First-principles data

Crystal & Space group & Case & expt. & Method & Computed band gap [eV] \\
\hline
CeNi2B2C & I4/mmm & - & band gap = 0 eV (a metal, no gap) & rev-vdW-DF2 & 0.00 \\
PtCoCuNi5 & I212121 & - & - & DFT (PBE) & 0.00 \\
Ga1 In5 Se6 & - & two-dimensional structure & - & HSE03 & 2.01 \\
AuSbO4 & C2/c & - & - & DFT (PBEsol) & 1.79 \\
Ag1 Au1 Pd1 Sn1(100) slab & Pmn2$_{1}$ & slab thickness = 9.4 Å & - & AM05 & 0.00 \\
Au4 O3 S3(100) slab & C2 & slab thickness = 17.1 Å & - & DFT (PBEsol) & 0.21 \\
La2Pd4As3P & Amm2 & - & - & DFT (PBE) & 0.00 \\
ordered Hf$_{0.5}$Ti$_{0.5}$O$_{2}$(010) slab & Pc & slab thickness = 15.0 Å & Hf0.5Ti0.5O2 (orthorhombic, Pbcn): optical gap = 3.42 eV (film, as deposited, indirect allowed transition, XPS Hf:Ti 0.48:0.52, optical absorption) & vdW-DF-cx & 2.83 \\
ThCr2Si2-type BaRh$_{2}$As$_{2}$(101) slab & - & slab thickness = 11.5 Å & - & r²SCAN+rVV10 & 0.00 \\
PtPdSi & I-4m2 & (100) surface, 4.0 Å film & - & r2SCAN meta-GGA & 0.00 \\
Hf1 O9 Pb3 Sn1 Zr1 & Cm & - & - & r2SCAN meta-GGA & 3.51 \\
orthorhombic MgGeN2 & Pna21 & (010) surface, 13.3 Å film & MgGeN2 (Pna21): band gap = 4.28 eV (film, optical transmittance) & DFT (PBE) & 2.11 \\
stannic oxide(0001) slab & P3$_{1}$21 & slab thickness = 10.4 Å & SnO2 (P42/mnm): band gap = 3.6 eV (n-type) & DFT (PBEsol) & 1.78 \\
ordered Ga$_{0.2}$Al$_{0.8}$As & I$\bar{4}$ & - & - & HSE06 hybrid DFT & 2.13 \\
wurtzite BeO & P63mc & (10-10) surface, 14.0 Å film & bulk BeO (P63mc): band gap = 10.6 eV & HSE06@PBE & 7.34 \\
yttrium niobate(001) slab & P2/c & slab thickness = 5.3 Å & bulk YNbO4 (monoclinic fergusonite, C2/c): band gap = 4.56 eV (powder, 300 K, diffuse reflectance) & HSE06@PBE & 5.97 \\